Simulation summary

r2SCAN meta-GGA gives YInSc₂Te₂ (P4mm, #99) a volume per atom of 27 Å3/atom. When CuCN2 (Cmcm) is measured, the volume is 10.86 Å³/atom (diffraction). r2SCAN+rVV10 predicts that CuCN₂ (copper carbodiimide) (P2₁/c, #14) has a volume per atom of 10 Å3/atom. optB88-vdW predicts that Ca4TeSI2 (P2/m) has a volume per atom of 31 Å3/atom. r2SCAN meta-GGA gives Mo₂RuRh₃Si₂ (I4mm, #107) a volume per atom of 13 Å3/atom.